We ran DFT-r2SCAN on the (100) surface of LaScRhSi2 [I-4m2] (8.3 Å film) and found that its work function is 3.40 eV.
We ran DFT (LDA) on a two-dimensional crystal of ZrHfSSe3 [Cm] (2 layers) and found that its electron affinity is 5.42 eV.
When the (110) surface of La2IrPd [Fm-3m] (5.0 Å film) is calculated with SOGGA, the work function is 2.64 eV.
We ran r²SCAN+D3(BJ) on a two-dimensional crystal of RhAg2Cl6 [R-3] (2 layers) and found that its mean distance to the nearest neighbour is 2.413 Å, its height between the outermost atoms is 8.198 Å and its mean spacing of the layers is 5.484 Å.
In the lab, bulk Li2O (Fm-3m) shows an optical gap of 6.6 eV (optical absorption). We ran DFT-PBEsol on a (010) slab of anticotunnite lithium oxide (7.7 Å film) and found that its calculated band gap is 2.70 eV.
We ran EAM (force field) on Al5Ag2Ni [R3m] and found that its elastic constant C44 is 28.89 GPa, its Poisson's ratio (Hill average) is 0.353, its longitudinal speed of sound in a polycrystal is 5.197 km/s, its transverse speed of sound in a polycrystal is 2.475 km/s and its elastic Debye temperature is 328.4 K.
We ran DFT (LDA) on a (10-10) slab of cesium dibromoiodide [R-3m] (14.8 Å film) and found that its electron affinity is 4.24 eV.
We ran DFT-PBEsol on Hg2TeS [P1] and found that its mean distance from S to its 4 nearest neighbours is 2.744 Å.
When a (101) slab of silver aluminum selenide [P42/m] (4.3 Å film) is calculated with DFT-HSE06, the mean distance to the nearest neighbour is 2.332 Å, the distance between the film's outermost nuclei is 3.008 Å and the shortest distance between two atoms is 2.217 Å.
When an In-for-Sr substitution (5-fold site) in Sn2Sr3O7 [Cmcm] (1 in 6) is calculated with SOGGA (remark: doubtful), the net spin moment of the cell is 0.248 μB and the largest spin moment on one atom is 0.095 μB.
When a (100) slab of Cd2MgO3 [Cmc21] (10.5 Å film) is calculated with DFT-HSE06, the calculated smallest direct gap is 2.489 eV.
When Mo2Ti2CN [Imm2] is calculated with PET-MAD-S 1.6 (machine-learned potential), the volume is 12.4 Å³/atom.